[DFT-r2SCAN] Ti₅Ni₆Al in Immm, #71: formation energy = -0.42 eV per atom
[LAK] Li₂CaAg₂As₂ in R-3m, #166 (remark: doubtful: it includes the strain energy of another functional's geometry): formation energy = -0.60 eV per atom
[DFT-PBEsol] Ca2LiPt4Ge3 in P-4m2: formation energy = -0.81 eV per atom
[DFT-r2SCAN] Fe₃Pt₂Ni in P3m1, #156: formation energy = -0.07 eV per atom
[DFT-HSE06] LaAu₂ in Cmmm, #65 (remark: doubtful: it includes the strain energy of another functional's geometry): formation energy = -0.81 eV per atom
[DFT-HSE06] HfTi₂W₂N₅ in R3m, #160 (remark: doubtful: it includes the strain energy of another functional's geometry): formation energy = -0.97 eV per atom
[SevenNet-0 (machine-learned potential)] TaSn₃S₂Se₆ in P3m1, #156 (remark: doubtful: it includes the strain energy of another functional's geometry): formation energy = -0.46 eV per atom
[DFT-PBEsol] TaMn₄Au in F-43m, #216: formation energy = -0.06 eV per atom
[DFT-HSE06] NiNb in Pm-3m: formation energy = 0.09 eV per atom [experiment: NiNb (phase not stated): formation enthalpy = -0.234 eV/atom]
[r2SCAN+rVV10] LaCoNiGa₅ in C2/m, #12 (remark: doubtful: it includes the strain energy of another functional's geometry): formation energy = -0.51 eV per atom
[MACE-MPA-0 (machine-learned potential)] tantalum(IV) sulfide in P4₂/mnm, #136 (remark: doubtful: it includes the strain energy of another functional's geometry): formation energy = -0.88 eV per atom [experiment: TaS2 (P63/mmc): formation enthalpy = -354 kJ/mol (powder, Kubaschewski's thermochemical tables)]
[DFT (LDA)] Sr₂Ir in I4/mcm, #140: formation energy = -0.11 eV per atom
[DFT-r2SCAN] Ge2Si in I4/mmm, started as I4/mmm: formation energy = 0.55 eV per atom
[r2SCAN+rVV10] wolframite-type MgMoO4 in P2/c (remark: doubtful: it includes the strain energy of another functional's geometry): formation energy = -2.59 eV per atom [experiment: MgMoO4 (monoclinic, C2/m): formation enthalpy = -1400.4 kJ/mol, or -2.419 eV/atom (298 K)]
[r2SCAN+SOC] C₁₀H₁₀I₂N₂Pd in C2/m, #12 (remark: doubtful: it includes the strain energy of another functional's geometry): formation energy = -0.12 eV per atom
[MACE-MPA-0 (machine-learned potential)] cadmium(II) oxide in P6₃mc, #186: formation energy = -1.14 eV per atom [experiment: CdO (monteponite, Fm-3m): formation enthalpy = -61.7 kcal/mol (298 K)]